Computed values

| Crystal | Space group | System | Functional | Remark | Result | observed |
|---|---|---|---|---|---|---|
| MnSb4 | C2/m | - | PET-OMat-S (machine-learned potential) | - | modulus of rigidity (Hill average) 30.55 GPa; E_Hill 71.68 GPa | - |
| VTiHf2O8 | P2/m, no. 10 | v_Hf^0 defect, 24-atom host supercell | DFT (PBE) | doubtful: the moment doesn't fit the electron count, so bands are partly filled on this k-mesh | calculated largest spacing between adjacent energy levels near the Fermi level 0.263 eV; calculated HOMO-LUMO energy gap ΔEHL 0.000 eV | - |
| rhombohedral boron nitride | - | 2D form, number of layers: 5 | HSE06@PBE | doubtful | electron affinity (EA) 0.9 eV | BN (cubic, F-43m): electron affinity = -0.3 eV |
| FeNi3 | I4/mmm, no. 139 | - | DFT-LDA | - | net magnetic moment μ 1.1 μB/atom | FeNi3 (Pm-3m): saturation moment per atom = 1.183 μB (magnetic induction) |
| Al2CuSiN4 | P-6m2, no. 187 | - | RPBE | - | N(E) within ~0.4 eV of EF 0.173 states/eV per atom | - |
| LiAl3 | - | (111) film, about 12 Å thick, with Ga for the outermost Al | DFT (PBEsol) | - | calculated energy band gap 0.0 eV | - |
| SbVSe4 | P2/m, no. 10 | - | PBE+D3(BJ) | - | cell parameter a 5.604 Å; b-axis length 3.597 Å; unit-cell edge length c 6.698 Å; ρ 6.014 g/cm³; nearest-neighbor distance averaged over all atoms 2.538 Å; β angle of the conventional unit cell 92.35 degrees | - |
| InCuPI | R3m, no. 160 | (11-20) surface, 18.6 Å thin film | HSE06+D4 | - | electron affinity (EA) 3.7 eV | - |
| rutile MgF2 | P42/mnm | neutral Mg vacancy, 24-atom cell | LDA (VWN) | doubtful | net spin magnetization integrated over the cell 2 μB; largest atomic spin magnetic moment 0.377 μB | - |
| ordered Ge0.875Si0.125 | R3m, no. 160 | V_Si^0 defect, in the silicon-rich limit, using a cell of 32 atoms | MACE-MPA-0 (machine-learned potential) | - | formation energy 1.9 eV | - |
| Cu | Fm-3m | (001) surface, 14.3 Å film | PET-OMat-S (machine-learned potential) | - | specific surface energy 1.6 J/m² | Cu (Fm-3m): mean surface energy = 1.65 J/m² (solid-vapour) |
| Ga2InAu2 | - | (0001) thin film, ~13 Å thick, indexed on the ordered crystal's axes, outermost Ga replaced by Sn | DFT-LDA | - | N(E) within ~0.2 eV of EF 0.554 states/eV per atom | - |